Simulation summary

According to DFT (PBE), Mn6TaPtN2 (P4/mmm, no. 123) (remark: doubtful) has a computed energy gap of 0.00 eV.
At the TPSS level, LaRu3Pb2 (P6/mmm, no. 191) (pressure: 3 GPa) shows a computed energy gap of 0.00 eV.
According to DFT (r2SCAN), a sheet of As2Te3 has a computed energy gap of 0.64 eV.
According to hybrid DFT (HSE06), ZnCdHfGeO6 (R3, no. 146) ((0001) in-plane biaxial strain of +0.75%) has a computed energy gap of 3.94 eV.
According to HSEsol, EuSrAsI (R3m) (+6.75% shear strain between [1-100] and [0001]) has a computed energy gap of 0.96 eV.
At the HSE06@PBE level, ordered Zn0.5Hg0.5I2 (P-4m2, no. 115) (ε = -2.4% along [100], all other strain components zero) shows a computed energy gap of 2.43 eV.
At the DFT (PBE) level, Ge3Si3N8 (P31c) (+3% biaxial strain in the (0001) plane) shows a computed energy gap of 2.92 eV.
According to PBEsol0, ordered Cd0.5Hg0.5Se (P-4m2, no. 115) has a computed energy gap of 1.22 eV.
At the DFT (PBE) level, ordered W0.5Mo0.5SSe (P-6m2, no. 187) shows a computed energy gap of 0.61 eV. Experimentally, W0.5Mo0.5SSe (alloy, P63/mmc) has an optical gap of 1.74 eV (nanostructure, UV-Vis absorbance).
According to hybrid DFT (HSE06), KOs2S6 (Fd-3m, no. 227) has a computed energy gap of 0.00 eV.
At the DFT (PBEsol) level, Si4Ge3C (P-43m) (+2% biaxial strain in the (111) plane) shows a computed energy gap of 0.00 eV.
At the PBE+D3(BJ) level, ordered Zn0.25Cd0.75Te (P-43m, no. 215) (uniaxial [110] strain of -3.6%) shows a computed energy gap of 0.69 eV.
According to DFT (PBE), willemite-II Si3N4 (I-43d) (at 5 GPa) has a computed energy gap of 4.11 eV. Experiment gives Si3N4 (amorphous) at ambient pressure a band gap of 5.0 eV (298 K).
At the DFT (PBEsol) level, ordered Co2Hf0.5Zr0.5Si2 (C2/m, no. 12) (ε = -3% along [100], all other strain components zero) shows a computed energy gap of 0.00 eV.
At the B3PW91 level, ordered In0.5Ga0.5P (P3m1, no. 156) shows a computed energy gap of 1.58 eV. In the lab, In0.5Ga0.5P (alloy, F-43m) shows a band gap of 1.85 eV (direct).
At the DFT (r2SCAN) level, Nb2Mo3Co3 (Amm2, no. 38) shows a computed energy gap of 0.00 eV.
According to DFT (PBE), TaCu (P-6m2, no. 187) has a computed energy gap of 0.00 eV.
According to hybrid DFT (HSE06), chromium orthovanadate-III (uniaxial [001] strain of -1%) has a computed energy gap of 3.10 eV. In the lab, CrVO4 (Cmcm) shows an optical gap of 2.62 eV (from a Tauc plot for direct transitions, at room temperature, by optical absorption, on a pressed polycrystalline pellet).
At the HSE06@PBE level, SiGe5N8 (Pm) shows a computed energy gap of 3.74 eV.
According to PBE+D3(BJ), ordered InTe0.5Se0.25S0.25 (P3m1, no. 156) ((0001) in-plane biaxial strain of +1.5%) (remark: doubtful: the gap is so narrow that the bands may be crossed or inverted) has a computed energy gap of 0.12 eV.
At the hybrid DFT (HSE06) level, half-Heusler ZrPdSn (biaxially strained by +1.5% in the (111) plane, cell otherwise fixed) shows a computed energy gap of 0.55 eV.
At the RPBE level, Sn3S2 (P21/m, no. 11) shows a computed energy gap of 0.00 eV.
At the r²SCAN+rVV10 level, ordered W0.375Mo0.625N (P-6m2, no. 187) shows a computed energy gap of 0.00 eV.
At the DFT (PBE) level, Pb2SnHfO6 (P4/mmm) shows a computed energy gap of 2.45 eV.